Simulation summary

Si2Se (Cmcm), at 2 GPa by rVV10 -> lowest optical phonon frequency at Γ (imaginary shown as negative) 63.69 cm-1
MgAl2Se4 (I-42m) by PET-OMat-S+D3(BJ) (machine-learned potential) -> modulus of rigidity (Hill average) 18.19 GPa, isotropic Young's modulus in the Voigt–Reuss–Hill (VRH) scheme 47.60 GPa, E − E(P-42m) -2.27 meV atom⁻¹, Poisson's ratio (Hill) 0.308
Ta3Nb2CN4 (P-6m2) by PET-OMat-S (machine-learned potential) -> lowest optical phonon frequency at Γ (imaginary shown as negative) 79.83 cm-1
CuAgAl2Se2Te2 (P1) by SG4 -> ΔEf -0.37 eV atom⁻¹
Ba6Se3TeS2 (C2/m), -1% biaxial strain in the (001) plane by DFT (PBEsol) -> elastic strain energy 1.813 meV atom⁻¹, mean in-plane normal stress in the tension-positive convention -0.841 GPa
Mn5Si (Cmmm), at 6 GPa by OFR2 -> DOS near EF (about ±0.2 eV) 1.088 states/eV per atom, spin polarization near EF 36.63 %, max. atomic spin moment ms 2.186 μ_B
antiperovskite Sr3NSb (Pm-3m), -1% biaxial strain in the (001) plane by HSE12s -> calculated bandgap energy 0.89 eV; vs measured: unstrained Sr3NSb (Pm-3m): band gap = 1.15 eV (powder, diffuse reflectance)
D022 tantalum trialuminide by rSCAN -> DOS near EF (about ±0.2 eV) 0.149 states/eV per atom
Ta5MoN6 (Imm2) by LAK -> ΔEf -1.14 eV atom⁻¹
Mg2NiN2 (C2/m) by DFT (PBEsol) -> cell volume per atom 11.7 Å3/atom
stibnite-type bismuth(III) sulfide, -2.4% uniaxial strain along [001], other dimensions held by PET-OMat-S+D3(BJ) (machine-learned potential) (remark: without LO-TO splitting) -> maximum zone-center phonon frequency (no LO-TO splitting) 300 cm-1
In3GaAsSb3 (R3m) by PET-OMat-S (machine-learned potential) -> lowest optical phonon frequency at Γ (imaginary shown as negative) 26.19 cm-1, κl,avg (300 K) 8.083 W/(m K), κ_lat ⊥ c at 300 K 8.563 W/(m K), directionally averaged lattice thermal conductivity at 300 K without isotope scattering 8.122 W/(m K)